Computed values

| compound | space group | system | functional | remark | result | lab value |
|---|---|---|---|---|---|---|
| HfSnS2Se2 | Cm | sheet, 2 layers | GGA-PBEsol | - | electronic DOS in a window of about ±0.2 eV centered on the Fermi energy 0.180 states/eV per atom | - |
| ScGeBiTe₄ | R3m, no. 160 | nanosheet, thickness 1 layer | r2SCAN+rVV10 | doubtful | VBM depth below vacuum 6.0 eV | - |
| AgCuAl (100) surface | I4mm, no. 107 | film 11.0 angstroms in thickness | GGA-PBE | - | vacuum work function 4.2 eV | - |
| ZrHfO₄ (100) surface | I4̄m2, no. 119 | film 6.0 angstroms in thickness | PET-OMat-S (machine-learned potential) | - | E_surf 1.0 J m-2 | - |
| PtNiSi₂ (010) surface | Pmc2₁, no. 26 | film 17.2 angstroms in thickness | DFT-LDA | - | E_surf 2.5 J m-2 | - |
| Ga3P2N | Cmc21 | - | DFT-LDA | - | computed VBM–CBM gap 1.5 eV | - |
| C40 TaSi₂ (0001) surface | - | film 10.9 angstroms in thickness | GGA-PBEsol | - | average nearest-neighbor distance 2.575 Å; separation of the film's two opposite outermost atomic planes 8.923 Å; shortest interatomic distance 2.525 Å | - |
| Mg₂SnGeO₆ | R3, no. 146 | - | GGA-PBEsol | - | electron effective mass m* 0.27 m_0 | - |
| MgZnO2 | Ama2 | - | rigid-ion Morse (force field) | - | average volume per atom 12 Å³ per atom | - |
| HfTi3N2 | Amm2 | (010) surface, 7.0 Å film | GGA-PBE | - | vacuum work function 3.3 eV | - |
| zincblende ZnS (110) surface | - | film 5.8 angstroms in thickness | GGA-PBE | - | VBM depth below vacuum 6.0 eV | ionisation energy 7.5 eV ((110) face, photoemission) |
| Zn₅SSe₃Te | Imm2, no. 44 | - | HSE06@PBE | - | computed largest spacing between adjacent energy levels near the Fermi level 1.953 eV; computed HOMO-LUMO gap 1.953 eV | - |
| Ga₄SbAs₃ | P4̄3m, no. 215 | - | GGA-PBEsol | - | mass density 5.382 g cm⁻³; average nearest-neighbor distance 2.489 Å; a-axis lattice constant 5.779 Å; avg. distance from As to its 4 NNs 2.475 Å; avg. distance from Sb to its 4 NNs 2.586 Å | - |
| KNaLi₂Se₂ | P4mm, no. 99 | biaxially strained by +1% in the (001) plane | GGA-PBE | - | a-axis lattice constant 4.409 Å; lattice parameter c 7.110 Å | - |
| CdZnSe₂ | P4̄m2, no. 115 | - | GGA-PBEsol | - | a-axis lattice constant 4.125 Å; lattice parameter c 5.921 Å; mass density 5.534 g cm⁻³; average nearest-neighbor distance 2.501 Å; avg. distance from Se to its 4 NNs 2.541 Å | - |
| LiH₂N | Fddd, no. 70 | - | PET-OMAD-S (machine-learned potential) | - | average volume per atom 8 Å³ per atom | LiH2N (I-4): volume 8.15 Å³/atom (diffraction) |
| InGa₂PAs₂ (100) surface | Imm2, no. 44 | film 6.1 angstroms in thickness | MACE-MPA-0+D3(BJ) (machine-learned potential) | - | E_surf 0.8 J m-2 | - |
| SiGe₂N₄ (010) surface | P2₁/m, no. 11 | film 4.5 angstroms in thickness | WC | - | conduction band minimum below the vacuum level 5.4 eV | - |
| Sr₂GaVO₆ | Fm3̄m, no. 225 | F substituting for O (F_{O}), 1 out of 24 | GGA-PBE | - | M_tot per cell 1 μB; maximum local spin moment 0.241 μB | - |
| Cd2SSe | P3m1 | (11-20) surface, 8.4 Å film | HSE06 hybrid DFT | - | computed lowest direct bandgap 2.716 eV | - |
| FeB-type ZrGe (100) surface | - | film 10.5 angstroms in thickness | GGA-PBEsol | - | electronic DOS in a window of about ±0.2 eV centered on the Fermi energy 0.567 states/eV per atom | - |
| Hf₂Zr₂C₃N | R3̄m, no. 166 | Mo substituting for Hf (Mo_{Hf}), 1 out of 8 | GGA-PBEsol | - | electronic DOS in a window of about ±0.4 eV centered on the Fermi energy 0.245 states/eV per atom | - |
| CdZn3Se4 | P-43m | - | WC | - | ΔE_f -0.6 eV/atom | - |
| Y₂ScInN₄ (100) surface | I4̄m2, no. 119 | film 12.0 angstroms in thickness | GGA-PBE | - | computed VBM–CBM gap 1.1 eV | - |